Calculated properties

SevenNet-l3i5 (machine-learned potential) run on YNbO4 (P2/c) finished: V/N = 13 A^3/atom [experimental value: YNbO4 (C2/c): volume = 12.36 Å³/atom (diffraction)]
DFT (PBEsol) run on Ni3Sn2Bi2 (C2/m, no. 12), +0.75% biaxial strain in the (001) plane finished: first-shell Sn bond distance (max.) = 2.777 angstrom, strain along the (001) plane normal = -0.755 %
DFT (PBEsol) run on MgZn3O4 (P3m1, no. 156), -2.4% biaxial strain in the (0001) plane finished: lattice parameter along the a axis = 3.173 angstrom, length of lattice vector c = 10.62 angstrom, calculated density = 5.102 g/cm³, mean nearest-neighbour (NN) spacing = 1.957 angstrom, smallest first-neighbour distance of magnesium = 1.941 angstrom, first-shell Mg bond distance (max.) = 1.970 angstrom
DFT (PBEsol) run on AuScSn2O6 (Pmm2, no. 25), at 10 GPa finished: lattice parameter along the a axis = 3.863 angstrom, unit-cell edge length b = 7.911 angstrom, length of lattice vector c = 3.972 angstrom, calculated density = 7.870 g/cm³, mean nearest-neighbour (NN) spacing = 2.026 angstrom, smallest first-neighbour distance of gold = 2.279 angstrom
DFT (PBE) run on SrBaTi2O6 (P4/mmm, no. 123) finished: V/N = 13 A^3/atom
revPBE run on WMo3N4 (P-3m1), -2.25% uniaxial strain along [0001], other dimensions held finished: N(E) within ~0.2 eV of EF = 0.362 states/eV per atom
WC run on Sr2CuWO6 (I4/m) finished: maximum local spin moment = 0.000 μ_B [experimental value: ordered moment = 0.57 μB (for Cu, at 3 K, by neutron diffraction, on a powder)]
HSE06@PBE run on InGa6AlN8 (P-42m, no. 111) finished: calculated Eg^dir = 2.555 eV
DFT (PBEsol) run on TiHf2NbSi4 (Pmmm, no. 47) finished: N(E) within ~0.2 eV of EF = 0.523 states/eV per atom
DFT (PBEsol) run on RuNiSi (F-43m, no. 216), on the lattice of CoNiSi (remark: doubtful) finished: total magnetic moment per atom = 0.0 μ_B/atom
DFT (PBE) run on ScAlIn2O6 (R3, no. 146), -4.5% uniaxial strain along [0001], other dimensions held finished: me* = 0.33 mₑ
MACE-MPA-0 (machine-learned potential) run on YMnCo (Imma, no. 74), -2% biaxial strain in the (001) plane finished: V/N = 16 A^3/atom